r2SCAN gives triclinic Hf₇RuO₁₆(110) (P1) (remark: may be polar) a γ_surf of 1.6 J/m2.
r2SCAN gives tetragonal Ba₂Al₇Si(112) (P4̄m2) a γ_surf of 0.7 J/m2.
r2SCAN gives orthorhombic KGdZnTe₃ (Cmcm) a total magnetic moment per atom of 0.0 μB per atom.
r2SCAN predicts that Tl2HgSnSe4 (I-42m) has a theoretical band gap E_g of 1.0 eV. Experimentally, it has a band gap of 1.26 eV.
G₀W₀@r²SCAN gives scheelite-type strontium molybdate (I4₁/a) a one-shot GW band gap of 6.11 eV.
r2SCAN gives hexagonal Ti₂CrB₆ (P6/mmm) a largest atomic magnetic moment of 2.00 μ_B, a magnetization of 0.32 T, an unsigned degree of spin polarisation at E_F of 33 % and a FM stabilisation energy against the most favourable competing order of 89 meV per magnetic atom.
r2SCAN gives orthorhombic Pt₃₁ZrS₃₂ (Imm2) a theoretical density of 9.88 g/cm3, a signed distance to the hull of all other phases (positive above) of 38 meV per atom, a cohesive energy of the solid of 4.88 eV/atom and a total density of states (TDOS) at E_F of 0.13 per eV per atom.
r²SCAN+U gives K2V3O8 (P4bm) a theoretical band gap E_g of 1.7 eV. As measured, it has an optical gap of 0.5 eV (in the basal plane, ab-plane reflectance with Kramers-Kronig analysis).
HSE06 predicts that Ca7InNb8F48 (P-1) has a theoretical band gap E_g of 0.0 eV.
HSE06 predicts that monoclinic Al₁₅RhTi₈O₄₀ (Cm) has a theoretical band gap E_g of 3.6 eV.
r2SCAN gives the (110) surface of Cd3TeS2 (Cmc21) a γ_surf of 0.3 J/m2.
r2SCAN gives Ag3VO4 (C2/c) a volume per atom of 14 Å³/atom. In experiments on it, the volume is 14.58 Å³/atom (100 K, diffraction).
r²SCAN+rVV10 predicts that tetragonal YIr₂In₇ (I4/mmm) has a ΔE_f of -0.4 eV/atom.
the study of a defect (r²SCAN, along one configuration coordinate) gives an Au substitutional on Zn in monoclinic ZnH₂C₄O₄ (C2/c) a FWHM of the defect emission band at 300 K of 0.62 eV and a defect Huang-Rhys factor S of 18.3.
r2SCAN gives the (101) surface of Sc5HfN5 (C2/m) a γ_surf of 1.4 J/m2.
r²SCAN+rVV10 gives monoclinic gadolinium(III) iodide (GdI₃) (C2/m) a total magnetic moment per atom of 0.0 μB per atom.
the study of a defect (r²SCAN+rVV10, along one configuration coordinate) gives a vanadium substitutional on Si in monoclinic Ag₂HgSiTe₂Se₂ (C2) a FWHM of the defect emission band at 300 K of 0.24 eV and a defect Huang-Rhys factor S of 10.2.
RPBE predicts that monoclinic Fe₃Ga₄(201̄) (C2/m) has a DFT (RPBE) adsorption energy for O* of -0.14 eV, a DFT (RPBE) adsorption energy for C* of 2.42 eV and a difference in energy of adsorption (C minus O) at the GGA-RPBE level of 2.56 eV.
derived from HSE06, and from the study of doping limits (r²SCAN+rVV10, against HSE06's band edges) gives orthorhombic CuSbS (Pnma) an energy difference between the n-type and p-type doping limits of 1.53 eV.
HSE06 predicts that tetragonal ScNbNi₂Sn₂ (I4̄2d) has a theoretical smallest direct band-gap energy E_g,dir of 0.76 eV.
r2SCAN predicts that CdSb2Se4 (C2/m) has a total magnetic moment per atom of 0.0 μB per atom.
RPBE predicts that hexagonal Ti₂InN(101̄0) (P6₃/mmc) (remark: on (10−10), next to In and Ti) has a RPBE energy of N₂ fragments coadsorbed on neighboring sites of -1.69 eV.
r2SCAN predicts that the (331) surface of AgAuZn2 (Fm-3m) has a vacuum work function of 4.5 eV.
r²SCAN+DMFT at 600 K with a fixed double counting predicts that Co7Ga3 (C2/m) (double counting: fixed, kelvin: 600) has a DMFT magnetic-ion character of the band-edge states (lesser of the two edge values, 0 if there is no gap or a broad band defines it) of 0.00 %.
HSE06 predicts that orthorhombic Sr₂RhO₃ (Immm) has a theoretical band gap E_g of 1.4 eV.
r²SCAN (on a learned potential's structures, which DFT didn't relax again where its forces were small, with any size correction from that potential's own relaxations) gives triclinic Sr₃Ga₄O₉ (P1̄) an interstitial Cu migration barrier along the lowest-energy path of 1.224 eV.
r²SCAN+rVV10 predicts that beta-molybdenum monoboride has a ΔE_f of -0.5 eV/atom. In the lab, MoB (phase not stated) shows a formation enthalpy of -21 kcal/mol (298 K).
r2SCAN predicts that the (211) surface of Ni2MnGa (Fm-3m) has a vacuum work function of 4.3 eV.
r2SCAN gives cubic AcZn (Pm3̄m) a ΔE_f of -0.3 eV/atom.
HSE06 gives Ca4N2HI (R-3m) a theoretical smallest direct band-gap energy E_g,dir of 3.25 eV.
r²SCAN+rVV10 gives MoPt2-type VNi₂(013) (treated as non-magnetic) a γ_surf of 3.1 J/m2.
r2SCAN predicts that Mn5Fe (Cmmm) has a compression modulus of 92 GPa.